DFT results

When trigonal AmCmO3 (#156) is calculated with DFT (r2SCAN), the ρ_calc is 11.99 g/cm3, the E_compound − E_competing phases is 16 meV/atom and the crystal binding energy relative to isolated atoms is 6.26 eV/atom.
When SrGaO(BO3) (P-6) is calculated with DFT (r2SCAN), the net spin moment is 0.0 μB per atom.
We ran DFT (r2SCAN) on HfPtSn (F-43m) and found that its ρ_calc is 12.84 g/cm3, its E_compound − E_competing phases is -227 meV/atom and its crystal binding energy relative to isolated atoms is 6.19 eV/atom.
When tetragonal TlGaF4 (#140) is calculated with DFT (PBE), the calculated direct gap Eg^dir is 4.31 eV.
When monoclinic Sc3Mn3Co10Ni2 (#8) is calculated with DFT (r2SCAN), the E_form is -0.3 eV/atom.
We ran r2SCAN+rVV10 on monoclinic TlNb2O4N (#11) and found that its ρ_calc is 6.25 g/cm3, its E_compound − E_competing phases is 52 meV/atom and its crystal binding energy relative to isolated atoms is 6.20 eV/atom.
We ran DFT (PBE) on hexagonal NbS (#186) and found that its E_form is -1.0 eV/atom.
When alpha-GaPO4 (P3121) is calculated with hybrid DFT (HSE06), the net spin moment is 0.0 μB per atom.
When face-centered cubic Sr (NM calculation) is calculated with r2SCAN+D3, the volume is 55 Å³ per atom. Experimentally, Sr (Fm-3m) has a volume of 56.32 Å³/atom (diffraction).
We ran DFT (r2SCAN) on monoclinic K3CuO2I (#11) (remark: the magnetic order is undecided) and found that its maximum local magnetic moment is 0.59 Bohr magnetons, its volume magnetization μ0M is 0.00 T and its lowest energy among non-FM spin configurations, referenced to FM is -3 meV per magnetic atom.
We ran DFT (r2SCAN) on tetragonal Cu2VO4 (#141) and found that its ρ_calc is 5.14 g/cm3, its E_compound − E_competing phases is -7 meV/atom, its crystal binding energy relative to isolated atoms is 5.00 eV/atom and its N(EF) is 0.33 per eV per atom.
When hexagonal Sr3MnN3H (#176) (double counting: fixed, kelvin: 600) is calculated with PBEsol+DMFT at 600 K with a fixed double counting, the magnetic-ion contribution to the states at the poorer edge of the DMFT gap (0 if there is no gap or a wide band sets it) is 0.0 %.
We ran DFT (PBE) on rhombohedral Ni2InSe3 (#166) and found that its volume is 21 Å³ per atom.
We ran a learned potential, on a structure that the potential relaxed and DFT didn't on Cs8Ni5F26 (I4/m) and found that its MLIP-relaxed volume (no DFT relaxation) is 23.34 Å³ per atom, its energy of formation ΔEf from a machine-learned interatomic potential at the geometry optimized with that potential rather than DFT is -2.266 eV/atom and its MLIP energy above competing phases (MLIP-relaxed structure, no DFT relaxation) is 94 meV/atom.
When orthorhombic SnIF (#62) is calculated with hybrid DFT (HSE06), the calculated E_gap is 2.6 eV.
We ran r2SCAN+rVV10 on BaMnO2 (I-42d) and found that its ρ_calc is 5.77 g/cm3, its E_compound − E_competing phases is 117 meV/atom and its crystal binding energy relative to isolated atoms is 5.21 eV/atom.
We ran DFT (r2SCAN) on L21 TmCu2In and found that its E_form is -0.4 eV/atom.
When orthorhombic MoMn4B5 (#63) is calculated with DFT (r2SCAN), the net spin moment is 0.9 μB per atom.
When orthorhombic PdPtSe2 (#47) is calculated with DFT (r2SCAN), the E_form is -0.4 eV/atom.
We ran DFT (PBE) on CrMoO4 (C2/m) and found that its shear modulus G is 117 GPa and its Young's modulus is 300 GPa.
When HfHg (Imma) is calculated with DFT (r2SCAN), the E_form is 0.0 eV/atom.
When tetragonal Ba4Mo13O14N7 (#123) is calculated with DFT (r2SCAN), the net spin moment is 0.0 μB per atom.
When chalcopyrite CuAlS2 (I-42d) is calculated with DFT (r2SCAN), the E_form is -1.0 eV/atom.
When orthorhombic MnTiF7 (#74) is calculated with r2SCAN+U (remark: the magnetic order is undecided), the net spin moment is 0.4 μB per atom.